formula & symmetry & case & theory & remark & result & experiment \\
\hline
PbGe2 & P-6m2 & - & AM05 & - & ΔH$_{f}$ 0.25 eV per atom & - \\
HfSi$_{2}$O$_{6}$ & C222 & pressurized to 3 GPa & DFT-PBE & - & cell volume per atom 16.7 Å3/atom & - \\
K$_{3}$Mn$_{2}$VO$_{8}$ (potassium manganese vanadium oxide) & P-3m1 & - & PBE+U & - & ΔH$_{f}$ -1.85 eV per atom & - \\
SnCS4 & C2/m & - & DFT-r2SCAN & - & calculated smallest direct gap 1.153 eV & - \\
AuVOSe & Pmm2 & on the lattice of AgVOSe & DFT-PBEsol & - & total magnetic moment per atom 0.35 μB per atom & - \\
Tl$_{2}$SnCl$_{6}$ (thallium tin chloride) & Fm-3m & (001)-plane biaxial strain: -1.2% & MACE-MPA-0 (machine-learned potential) & - & cell volume per atom 29.4 Å3/atom & unstrained Tl2SnCl6 (Fm-3m): volume = 27.53 Å³/atom (diffraction) \\
MoTe$_{2}$ (molybdenum telluride) & - & free-standing 2D crystal, uniaxial strain of +2.4% parallel to the shortest primitive vector & Stillinger-Weber (force field) & without LO-TO splitting & highest-frequency Γ mode without LO–TO splitting 331 1/cm & - \\
Cu2S & Pn-3m & - & HSEsol & - & calculated energy band gap 2.62 eV & Cu2S (P21/c): band gap = 1.2 eV (indirect) \\
PtSe2 & - & sheet, -1% biaxial strain in its plane & DFT-PBE & - & E$_{strain}$ 2.407 meV per atom; average in-plane stress (tensile positive) -0.941 N/m & - \\
SnGe$_{4}$Si$_{7}$ & Cm & - & SevenNet-0 (machine-learned potential) & - & K$_{0}$ 69 GPa & - \\
Al5C3N & P63/mmc & +2% uniaxial strain along [0001], other dimensions held & MS2 & - & electron effective mass m* 0.35 m_e & - \\
SrHfO$_{3}$ (strontium hafnium oxide) & P4/mbm & - & HSE06@PBE & - & calculated energy band gap 5.53 eV & SrHfO3 (cubic perovskite, Pm-3m): band gap = 6.1 eV \\
YSc$_{2}$GaN$_{4}$ (yttrium scandium gallium nitride) & P4/mmm & (001)-plane biaxial strain: -1.5% & DFT-PBE & - & lattice constant a 3.243 angstrom; c 9.054 angstrom; ρ$_{calc}$ 5.312 g/cc; ⟨d$_{NN}$⟩ 2.155 angstrom; distance from scandium to the closest atom in its first coordination shell 2.109 angstrom; d$_{max}$ from Sc to its first coordination shell 2.418 angstrom & - \\
A15 Nb$_{3}$Al & Pm-3n & - & WC & - & density of states within about 0.2 eV of the Fermi energy 1.532 states/eV per atom & - \\
WMoO6 & P4/mmm & - & DFT-PBE & - & lattice constant a 3.822 angstrom; c 7.644 angstrom; ρ$_{calc}$ 5.589 g/cc; ⟨d$_{NN}$⟩ 1.910 angstrom & - \\
Cd$_{6}$S$_{4}$TeSe & R3 & - & MACE-MPA-0 (machine-learned potential) & without LO-TO splitting & highest-frequency Γ mode without LO–TO splitting 253 1/cm & - \\
rock-salt LiCl & Fm-3m & - & DFT-r2SCAN & doubtful & ⟨d$_{NN}$⟩ 2.559 angstrom; distance from chlorine to the closest atom in its first coordination shell 2.559 angstrom; d$_{max}$ from Cl to its first coordination shell 2.559 angstrom & - \\
MnFe$_{2}$NiB$_{2}$ (manganese iron nickel boride) & Fmm2 & +1.8% shear deformation between [100] and [010] & DFT-PBEsol & - & total magnetic moment per atom 0.91 μB per atom & - \\
WSeTe & - & free-standing 2D crystal, in-plane ε$_{xx}$ = ε$_{yy}$ = -1% & DFT-PBEsol & - & calculated energy band gap 1.43 eV & - \\
CsAsF6 & R-3 & - & DFT (LDA) & - & cell volume per atom 14.8 Å3/atom & - \\
SnO (tin oxide) & - & free-standing 2D crystal, uniaxial strain of +4.8% parallel to the shortest primitive vector & DFT (LDA) & - & ionization potential (IP) 5.66 eV & - \\
AgCrO2 & C2/m & - & SevenNet-l3i5 (machine-learned potential) & doubtful & cell volume per atom 12.7 Å3/atom & AgCrO2 (R-3m): volume = 11.90 Å³/atom (diffraction) \\
CsRbSnBr$_{6}$ (cesium rubidium tin bromide) & F-43m & fixed CsRbSnI$_{6}$ cell & optB88-vdW & - & calculated smallest direct gap 1.161 eV & - \\
Ti$_{7}$C$_{3}$N$_{4}$ & R3m & - & vdW-DF-C09 & - & calculated energy band gap 0.00 eV & - \\